Computed values

r²SCAN+SOC run on (100) Ca1 Ge1 Pt2 Si1 surface (P4/nmm), 12.7 Å thick film finished: surface energy = 0.91 J/m²
DFT-PBEsol run on MoSi2-type Ti₂Pd, Ir-for-Ti substitution (IrTi), 1 in every 18 substituted finished: density of states within about 0.4 eV of the Fermi level = 0.868 states/eV per atom
rev-vdW-DF2 run on Ge6 In1 Te8 (R3̄), two-dimensional structure, 2 layers thick finished: cleavage energy = 0.41 J/m²
hybrid DFT (HSE06) run on Cl1 Fe1 Li1 Mo1 O4 (P2₁/m), Ag-for-Fe substitution (AgFe), 1 in every 4 substituted finished: calculated gap between filled and empty levels = 1.632 eV, net spin moment of the cell = 13 μB, largest spin moment on one atom = 4.103 μB
PBEsol+DMFT run on Al2 Co5 Ir1 (Amm2) finished: largest lasting moment of a d shell in the paramagnet = 0.692 μB, largest instantaneous moment of a d shell = 1.558 μB
r²SCAN+SOC run on Ir1 Sn2 (Fm3̄m) finished: volume = 21.5 Å³ per atom [measured: volume 21.22 Å³/atom (diffraction)]
PBEsol+DMFT run on Au1 N2 Ti3 (P6₃/mmc), neutral vacancy on the Au sublattice (VAu), 48-atom simulation cell finished: largest lasting moment of a d shell in the paramagnet = 0.146 μB, largest instantaneous moment of a d shell = 1.517 μB
PET-OMat-S+D3(BJ) (machine-learned potential) run on (100) K1 Na1 O5 Sm1 Ta1 surface (P4/nmm), 5.7 Å thick film finished: surface energy = 1.00 J/m²
DFT (r2SCAN) run on Cl2 Mn1 O2 Sn2 (C2/m), two-dimensional structure, 2 layers thick (remark: not the ground state) finished: largest spin moment on one atom = 4.294 μB
WC run on willemite (Zn₂SiO₄) finished: hole mass (harmonic mean over directions) = 2.938 m_e
WC run on Nb2W4C3N3 (P3m1), Ta substituting for Nb (next to 6 C), 25% Ta finished: density of states within about 0.4 eV of the Fermi level = 0.269 states/eV per atom
optB86b-vdW run on Ge1 Sb1 Sc1 Te4 (Cm) finished: calculated widest gap near the Fermi level = 0.288 eV, calculated gap between filled and empty levels = 0.288 eV
PET-OMAD-S+D3(BJ) (machine-learned potential) run on Ga2 In1 Se3 (C2/m) finished: formation energy = -0.46 eV per atom
DFT (r2SCAN) run on Ni1 O2 Rb3, thin film exposing the (100) face, approximately 9 Å thick, with Cs on the outermost Rb sites finished: ionization potential = 1.45 eV
DFT-PBEsol run on Co7Pt3 (C2/m) (remark: without LO-TO splitting) finished: highest zone-center phonon frequency = 254 cm⁻¹
r²SCAN50 run on Br4 Rb1 S1 Ta1 (C2), neutral interstitial O (Oᵢ), 28-atom simulation cell finished: calculated widest gap near the Fermi level = 4.859 eV, calculated gap between filled and empty levels = 4.859 eV
DFT-PBEsol run on (110) Cu1 Se3 Tl1 Zr1 surface (Cmcm), 11.0 Å thick film finished: ionization potential = 5.10 eV
r²SCAN+D3(BJ) run on Nb1 Te6 Ti2 (C2/m) finished: density of states within about 0.4 eV of the Fermi level = 0.542 states/eV per atom, shear modulus (Hill average) = 17.23 GPa, Young's modulus (Hill average) = 43.60 GPa, Poisson's ratio (Hill average) = 0.266
hybrid DFT (HSE06) run on Ge3 Ni1 Sr1 (I4mm), neutral vacancy on the Ge sublattice (VGe) (6-fold site), 25-atom simulation cell finished: density of states within about 0.4 eV of the Fermi level = 0.305 states/eV per atom
r²SCAN+D4 run on At1 Ca1 F1 (P4/nmm), two-dimensional structure, 3 layers thick finished: cleavage energy = 0.18 J/m²
PBEsol+SOC run on β-Sr₂SiO₄, Ag-for-Sr substitution (AgSr) (8-fold site), 1 in every 8 substituted finished: net spin moment of the cell = 0.994 μB, largest spin moment on one atom = 0.382 μB, largest orbital moment on one atom, in size = 0.048 μB
DFT-PBEsol run on (100) Al1 Sc1 Ti1 Zr1 surface (P4/nmm), 6.2 Å thick film finished: surface energy = 1.71 J/m²
DFT-PBEsol run on Fe1 O6 Sn2 Zn1 (R3), Co-for-Fe substitution (CoFe), 1 in every 4 substituted finished: substitution energy = 0.51 eV
WC run on ordered Ga₀.₈Al₀.₂As₀.₁P₀.₁Sb₀.₈ (Cm) (remark: doubtful: it includes the strain energy of another functional's geometry) finished: energy of mixing from Ga4AlAsSb4 and Ga4AlPSb4 in the R3m structure = -0.443 meV/atom
DFT (r2SCAN) run on Cd1 Hg6 Se4 Te8 Zn5 (Fmm2) finished: energy of mixing from Hg3Zn3Se2Te4 and Hg3Cd3Se2Te4 in the Pmm2 structure = 2.998 meV/atom
DFT (LDA) run on RuNi2Cu (P4/mmm) (remark: without LO-TO splitting) finished: highest zone-center phonon frequency = 296 cm⁻¹
PET-MAD-S 1.6 (machine-learned potential) run on CaZnAs (C2/m) finished: volume = 22.7 Å³ per atom
rMS-RPBEl run on eta-Ti3N2 (R-3m) finished: density of states within about 0.2 eV of the Fermi level = 0.406 states/eV per atom
DFT-PBEsol run on At1 K2 La1 O6 (Fm3̄m) finished: lowest optical phonon at the zone centre (negative if imaginary) = -34.66 cm⁻¹, birefringence (extraordinary less ordinary index) = 0.000
PET-OMat-S (machine-learned potential) run on Mg1 Pb3 S2 Se2 (R3̄m) finished: lowest optical phonon at the zone centre (negative if imaginary) = 40.04 cm⁻¹
DFT (r2SCAN) run on Ca1 N2 Ta1 (R3̄m) finished: calculated band gap = 0.00 eV
DFT-PBEsol run on (101) Al4 Fe1 Mn1 surface (P4/mmm), 5.6 Å thick film (remark: doubtful) finished: density of states within about 0.2 eV of the Fermi level = 0.759 states/eV per atom, spin polarisation near the Fermi level = 10.05 %, largest spin moment on one atom = 2.836 μB